First-principles data

[PBE] rhombohedral intermetallic NiPt [R-3m], +2% biaxial strain in the (0001) plane: volume = 14 Å³/atom
[LDA] Ga3PSb2 [I4/mmm], on the lattice of In3PSb2: density of states within about 0.2 eV of the Fermi level = 0.611 states/eV per atom
[PET-OMAD-S (machine-learned potential)] ZnSnN2 [R3m], -2% biaxial strain in the (0001) plane: energy relative to the unstrained cell = 10.78 meV/atom, mean in-plane stress, positive in tension = -6.533 GPa
[PBEsol] Sr2Ti2As2OF2 [I4/mmm]: energy of formation = -2.5 eV/atom
[PBE] tungsten molybdenum sulfide WMoS4, freestanding sheet, on the lattice of WMoSe4: electron affinity = 4.7 eV
[HSE06@PBE] magnesium tin sulfide MgSnS2, freestanding sheet, +1% uniaxial strain along a shortest lattice vector (remark: doubtful): electron affinity = 4.4 eV
[PET-OMAD-S+D3(BJ) (machine-learned potential)] ε-InSe [P-6m2], +1.5% biaxial strain in the (0001) plane (remark: without LO-TO splitting): top optical phonon = 222 cm-1; vs measured: unstrained InSe (P-6m2): highest zone-centre phonon = 226 cm⁻¹ (Raman scattering)
[PET-OMat-S (machine-learned potential)] orthorhombic intermetallic RhCu3 [Cmme], at 4 GPa: volume = 12 Å³/atom
[PBE] tetragonal nickel fluoride NiF2 [P42/mnm], on the lattice of VF2: mean distance to the nearest neighbour = 2.101 Å, mean distance from the Ni site to its 6 nearest neighbours = 2.103 Å
[PBE] HfZrSe4 [R-3m], +1% biaxial strain in the (0001) plane: density of states at the Fermi level = 0.284 states/eV per atom
[PET-MAD-S 1.6 (machine-learned potential)] rhombohedral cadmium zinc oxide CdZnO2 [R3m], +3% biaxial strain in the (10-10) plane (remark: without LO-TO splitting): top optical phonon = 533 cm-1
[LDA] hexagonal magnesium cadmium selenide MgCd2Se3 [P63mc] (remark: doubtful: it includes the strain energy of another functional's geometry): energy relative to the P3m1 order with 33% unlike pairs = 0.181 meV/atom
[optB88-vdW] rhombohedral Mg5S3Se2 [R3m]: mean electron mass = 0.23 m_e
[PBE+D3(BJ)] orthorhombic AgInOSe [Pmm2]: volume = 25 Å³/atom
[LDA] layered Li2MnO3 [C2/m], -3% biaxial strain in the (001) plane: volume = 7 Å³/atom; vs measured: unstrained Li2MnO3 (C2/m): volume = 8.24 Å³/atom (diffraction)
[PBE] orthorhombic cobalt platinum fluoride CoPtF4 [Cmmm], on the lattice of CoNiF4 (remark: doubtful: the run may have ended in a false, metastable or unconverged electronic or spin state): net moment = 0.2 μB/atom